Calculated properties

At the DFT (LDA) level, a tetragonal Ga3As2P(100) slab (I-4m2, #119) (10.0 Å thick film) shows an electron affinity χ of 4.47 eV.

At the DFT-PBEsol level, a ThCr2Si2-type BaFe2As2(100) slab (3.9 Å thick film) (remark: doubtful) shows a theoretical Eg^dir of 0.340 eV.

According to DFT-r2SCAN, an orthorhombic MnP(001) slab (Pnma, #62) (8.7 Å thick film) (remark: doubtful: it includes the strain energy of another functional's geometry) has an E_surf of 2.42 J m⁻².

According to DFT-PBEsol, an Au-for-Cu substitution (site 3 of 3) in orthorhombic Pd3Cu3In2 (Pmm2, #25) (16.7% Au doping) has an average DOS within approximately ±0.4 eV of the Fermi level of 0.314 states/eV per atom.

According to r²SCAN+rVV10, the neutral S vacancy in 2H-MoS2 (P6_3/mmc, #194) (biaxially strained by +0.75% in the (0001) plane, cell of 24 atoms) has a theoretical largest eigenvalue gap in the neighborhood of the Fermi level of 0.279 eV and a theoretical electronic gap between occupied and empty levels of 0.279 eV.

According to DFT-PBEsol, a trigonal ordered In0.25Ga0.25Al0.5P(11-20) slab (P3m1, #156) (3.9 Å thick film) has an E_surf of 0.66 J m⁻².

According to PBE+D3(BJ), an orthorhombic CdSb2(100) slab (Pna2_1, #33) (17.0 Å thick film) has an IP of 4.37 eV.

According to SevenNet-0 (machine-learned potential), orthorhombic Zr2Ti2CrN5 (Immm, #71) (remark: without LO-TO splitting) has a highest Γ-point phonon frequency of 546 cm^-1.

At the RPBE level, the (10-11) surface of corundum-type In2O3 (R-3c) (4.6 Å film) shows an E_surf of 0.94 J m⁻².

According to DFT-r2SCAN, orthorhombic NaLi5S6 (Amm2, #38) (remark: doubtful: it includes the strain energy of another functional's geometry) has an enthalpy of formation of -1.03 eV atom⁻¹.

At the DFT (LDA) level, Ga2AsP (Cm) shows a theoretical VBM–CBM gap of 0.91 eV. In experiments on GaP0.5As0.5 (alloy, F-43m), the band gap is 2.05 eV.

At the DFT-r2SCAN level, Ga4Al2Sb3N3 (Pm) (remark: doubtful: it includes the strain energy of another functional's geometry) shows an enthalpy of formation of -0.30 eV atom⁻¹.

According to DFT-PBEsol, the (100) surface of Ga5P4Sb (Imm2) (8.0 Å film) (remark: doubtful: it includes the strain energy of another functional's geometry) has an E_surf of 0.74 J m⁻².

According to DFT-PBE, Mg8Zn4O11Cl (P3m1) (remark: doubtful) has a largest on-site spin moment of 0.011 μ_B.

At the PBE+D3(BJ) level, an ultrathin sheet of trigonal ordered Hf0.75Zr0.25SSe (P3m1, #156) (1-layer-thick film) shows an energy of cleavage of 0.43 J m⁻².

At the DFT-PBEsol level, a N-for-O substitution (site 1 of 2) in rhombohedral ordered NaTa0.5Nb0.5O3 (R3, #146) (1 in every 18 substituted) shows a cell spin magnetic moment of 1 μ_B and a largest on-site spin moment of 0.457 μ_B.

At the MACE-MPA-0 (machine-learned potential) level, a neutral Nb vacancy in NbO (Pm-3m) (24-atom cell, Nb-rich) shows a formation energy E_f of 1.43 eV.

At the DFT-PBEsol level, a (010) thin film of NiSi2P3 (roughly 11 angstroms thick, using the ordered phase's crystallographic axes) shows an average DOS within approximately ±0.2 eV of the Fermi level of 0.437 states/eV per atom.

At the DFT-PBE level, trigonal In5GaP5Sb (P3m1, #156) shows a bulk modulus B of 55 GPa.

According to DFT-PBE, a pyrite-type HAlO2(001) slab (7.1 Å thick film) (remark: doubtful: it includes the strain energy of another functional's geometry) has an E_surf of 0.72 J m⁻². When HAlO2 (boehmite, Cmcm) is measured, the mean surface energy is 0.5 J/m² (surface enthalpy).

At the DFT-HSE06 level, the (001) surface of SrSi2 (P4332) (8.2 Å film) shows a work function of 3.54 eV.

According to RPBE, Ga substituting for Si (site 2 of 4) in Zr2TiPdSi4 (Pm) (6.25% Ga) has an average DOS within approximately ±0.4 eV of the Fermi level of 0.552 states/eV per atom.

At the DFT-PBEsol level, monoclinic ordered Ga0.25Al0.75As (Cc, #9) shows a theoretical VBM–CBM gap of 1.30 eV. As measured, Ga0.25Al0.75As (alloy, F-43m) has a band gap of 2.0 eV (300 K, indirect, Schottky barrier photoresponse).

At the DFT-PBE level, tetragonal ordered Li2Se0.5S0.5 (P4/mmm, #123) shows a V/N of 16.8 Å³ per atom.

According to MACE-MPA-0 (machine-learned potential), orthorhombic ordered Zr0.25Hf0.75O2 (C222, #21) has a V/N of 14.4 Å³ per atom.

According to DFT-PBEsol, a L21 Ni2MgSn(110) slab (12.9 Å thick film) has an average DOS within approximately ±0.2 eV of the Fermi level of 0.505 states/eV per atom.

According to DFT-PBE, orthorhombic TaW2MoS8 (Pmm2, #25) has an average DOS within approximately ±0.4 eV of the Fermi level of 0.216 states/eV per atom.

According to DFT-r2SCAN, a CuAu-type LiBi(110) slab (9.4 Å thick film) has an avg. NN distance rNN of 3.015 Å, a film thickness measured between the outermost atomic centers of 6.838 Å and a smallest interatomic separation of 2.954 Å.

At the r²SCAN+rVV10 level, an ultrathin sheet of monoclinic SnPtS4 (C2/m, #12) (2-layer-thick film) shows an electron affinity χ of 5.12 eV.

According to DFT-PBE, a C-for-N substitution (next to 3 Al and 3 Sc) in trigonal YScAlN3 (P3m1, #156) (1 in every 12 substituted) has a cell spin magnetic moment of 0.958 μ_B.

At the DFT-PBE level, the (100) surface of Cu2Sb-type MnAlGe (P4/nmm) (9.6 Å film) (remark: doubtful: it includes the strain energy of another functional's geometry) shows an E_surf of 1.33 J m⁻².

According to DFT-PBEsol, Ba2ZnWO6 (Fm-3m) has a V/N of 13.2 Å³ per atom. Measurements on it find a volume of 13.37 Å³/atom (diffraction).